Computed values

YSc2GaN4 [#47] by DFT-PBEsol → calculated min. direct gap 0.454 eV
Sr2Ru2CP2 [C2/m] by MS-B86bl (remark: doubtful: it includes the strain energy of another functional's geometry) → E_f -0.64 eV/atom
Ag2MgSnS4 [#40] by SevenNet-l3i5 (machine-learned potential) → volume 24.6 A^3/atom
Zn3SiGe2C3S3 [P31c] by DFT (LDA) → directional harmonic mean hole mass ⟨1/mh*⟩⁻¹ 0.497 m0
ordered HgS0.5Te0.5 [#26], lattice fixed to that of Pb2STe by DFT-HSE06 → calculated min. direct gap 0.491 eV
CaLi4Sb2 [#166] by DD-RSH-CAM → calculated band gap 1.20 eV
Cu4O3 [#141], (110) biaxial strain, ε∥ = -2.4%, ε⊥ = 0 by DFT-r2SCAN → average nearest-neighbor distance ⟨dNN⟩ 1.830 Å, minimum first-shell coordination distance d_min of Cu 1.800 Å, longest Cu–X distance (X = first-shell neighbor) 1.945 Å
TiNiAl6 [C2], -2.4% uniaxial strain along [100] by r2SCAN+rVV10 → volume 14.5 A^3/atom
In4Ga2Se5S [#156], +1.2% [1-100] uniaxial strain by rev-vdW-DF2 → strain energy 0.728 meV atom⁻¹, σ_uniaxial (tensile > 0) 0.713 GPa
NbIr2 [P6/mmm] by DFT-PBEsol → E_f -0.30 eV/atom
AgPd2Zn [#225] by optB88-vdW → volume 15.5 A^3/atom
C12H10P2Te2 [P1] by HSE06+D3 → calculated min. direct gap 1.923 eV, directional harmonic mean hole mass ⟨1/mh*⟩⁻¹ 1.028 m0
HBr phase III, ε_biax = -2.4% in the (001) plane by rev-vdW-DF2 → electron effective mass 0.36 m0
MgZn2O3 [#156] by HSE06@PBE → calculated min. direct gap 3.060 eV; vs measured: MgZn2O3 (alloy, P63mc): band gap = 3.99 eV (film, optical transmission)
ZnHfF6 [#163] by HSE06+BSE → EB of the lowest-lying direct exciton 2.309 eV, lowest optically allowed excitonic transition energy 6.404 eV, index of refraction n at a wavelength of 589 nm accounting for electron-hole attraction 1.547
Co5NiCu [#107] by AM05 → DOS within ~0.2 eV of EF 1.054 states/eV per atom, spin polarization around the Fermi energy -70.25 %, maximum site-projected spin moment 1.634 Bohr magnetons
Cs5AgAs2 [#166] by DFT-HSE06 → calculated band gap 1.28 eV
Co3Mn2Pd2Ni [P-4m2] by v2-sregTM → DOS within ~0.2 eV of EF 1.041 states/eV per atom, spin polarization around the Fermi energy -52.63 %, maximum site-projected spin moment 3.405 Bohr magnetons
stannite CuMn2InSe4, +1% [110] uniaxial strain by DFT-HSE06 → volume 25.4 A^3/atom
Na2HgBr4 [#65] by BEEF-vdW → E_f -1.24 eV/atom
BAl2P2As [#156] by PET-MAD-S 1.6 (machine-learned potential) (remark: without LO-TO splitting) → highest optical phonon frequency at Γ 674 cm-1
Li2Ta2SeO3 [#156] by DFT-HSE06 → electron effective mass 0.69 m0
Zr3TiNb2Ge4 [#38], shear strain of +4.5% between the [001] and [010] directions by PET-OMat-S (machine-learned potential) → strain energy 8.383 meV atom⁻¹, shear stress 3.588 GPa
Pt12CoNi2 [#87] by DFT-r2SCAN → DOS within ~0.4 eV of EF 1.094 states/eV per atom, spin polarization around the Fermi energy -28.74 %, maximum site-projected spin moment 2.226 Bohr magnetons